Compound & Space group & Case & experiment & Theory & Remark & Result \\
\hline
Al2Zr2P2F7 & I4/mmm & - & - & r²SCAN & - & density 3.82 g/cm^3; E_coh per atom 5.56 eV/atom; electronic DOS g(EF) 0.137 per eV per atom \\
KSnBr3 & Pnma & - & - & HSE & - & cell volume per atom 36 Å^3/atom \\
Zn9In14Te6Se24 & C2 & neutral Te vacancy (VTe), tellurium-rich environment & - & r2SCAN+rVV10 & - & defect formation energy 3.0 eV \\
Rh5Cd2SiB2 & Pmc21 & H interstitial defect (H_i) & - & r²SCAN & - & H–host binding energy for a single guest atom -0.04 eV; volume occupied by a single inserted H atom 3.3 Å³; Δμ_tot of the cell upon incorporation of a single H atom 0.00 μ_B \\
Zn11SiTe8Se4 & P1 & - & - & r2SCAN+rVV10 & - & theoretical bandgap energy 1.1 eV \\
CuSbF6 & Fm-3m & - & - & r²SCAN & - & theoretical bandgap energy 0.0 eV \\
BaPr2Lu2O7 & P21 & - & - & r²SCAN & - & maximum eigenvalue of the hole effective-mass tensor 22.23 m_e; splitting between the top two valence bands at the VBM 0.07 eV; minimum VB1–VB2 splitting over states near the VBM 0.02 eV; depth of the highest opposite-spin valence state below the valence band maximum 0.00 eV \\
Zn2TaN3 & Imm2 & - & - & HSE & - & ΔHf -0.6 eV/atom \\
K2Ti2O5 & Pbam & - & - & r²SCAN & - & shear modulus 52 GPa; Young's modulus E 130 GPa \\
CsHf2N3 & I4/mmm & - & - & r²SCAN & - & density 9.16 g/cm^3; formation energy with respect to competing phases 42 meV/atom; E_coh per atom 6.06 eV/atom \\
Zn4In8Se15S & P3m1 & - & - & r²SCAN & - & ΔHf -0.7 eV/atom \\
Ca2SnSe3 & C2/m & - & - & r²SCAN & - & B0 52 GPa \\
Sr23CuW7ReO48 & P-1 & - & - & r2SCANh & - & theoretical bandgap energy 1.4 eV \\
YPdSb & P63mc & - & - & r2SCAN+rVV10 & - & density 7.91 g/cm^3; formation energy with respect to competing phases 45 meV/atom; E_coh per atom 5.06 eV/atom; electronic DOS g(EF) 0.08 per eV per atom \\
BiCdSbO6 & P312 & - & - & r²SCAN & - & density 7.38 g/cm^3; formation energy with respect to competing phases 69 meV/atom; E_coh per atom 3.79 eV/atom \\
TaO(PO4) & Cmcm & - & TaO(PO4) (P21/c): volume 14.08 Å³/atom (diffraction) & r²SCAN & - & cell volume per atom 15 Å^3/atom \\
SiO2 & I-42d & - & SiO2 (amorphous): electronic permittivity 2.15 (high-frequency dielectric constant) & r²SCAN & - & electronic contribution to the dielectric constant from r2SCAN 2.15 \\
Mg3TaN4 & I4/mmm & - & - & r²SCAN & - & cell volume per atom 10 Å^3/atom \\
L12 VAl3 & Pm-3m & - & - & r²SCAN & - & B0 102 GPa \\
ZrTc4Ge2 & P42/mnm & - & - & r²SCAN & - & density 9.45 g/cm^3; E_coh per atom 5.87 eV/atom; electronic DOS g(EF) 0.529 per eV per atom \\
HgSnF6 & R-3 & (02-21) surface & - & r2SCAN+rVV10 & - & surface formation energy 0.5 J/m^2 \\
2H-LiTaS2 & P63/mmc & - & - & r²SCAN & - & density 6.64 g/cm^3; formation energy with respect to competing phases 40 meV/atom; E_coh per atom 5.24 eV/atom \\
MgHf3N & Cmcm & - & - & r²SCAN & - & total magnetic moment per atom 0.0 μB/atom \\
Zr4Mn3Fe3Co2 & R-3m & (01-18)-oriented surface & - & r²SCAN & - & surface formation energy 2.3 J/m^2 \\
CeNi4Si & Cmmm & (110)-oriented surface & - & RPBE & - & E_ads(N) from RPBE -1.40 eV \\
Ta4PtZn2 & P6222 & - & - & r²SCAN & - & cell volume per atom 16 Å^3/atom \\
SrCu7Mn4Ge4PSe15 & P1 & - & - & r²SCAN & - & total magnetic moment per atom 0.0 μB/atom \\
LiAuO2 & P42/mmc & (102)-oriented surface & - & r²SCAN & - & surface formation energy 1.2 J/m^2 \\
KLiCuPO4 & P21 & - & - & derived from HSE06, and from the study of self-trapping (r2SCAN, with the carrier's self-interaction removed), with any spin-orbit correction & - & theoretical band gap (including any spin-orbit correction) minus the self-trapped hole level depth 2.25 eV \\
Sr2BiAlO6 & P21/c & - & - & HSE & - & theoretical smallest direct band-gap energy Eg,dir 2.47 eV; bandgap calculated with spin–orbit coupling (SOC) 2.51 eV \\
Nb2Se3 & P21/m & (10-1)-oriented surface & - & RPBE & on (10−1), next to Nb & RPBE activation energy for CO2 dissociation from the gas phase 1.91 eV; RPBE transition-state energy for CO2 dissociation 1.91 eV \\
AgSbTe2 & P4/mmm & (201) surface & - & r2SCAN+rVV10 & - & E_vac − EF 4.8 eV \\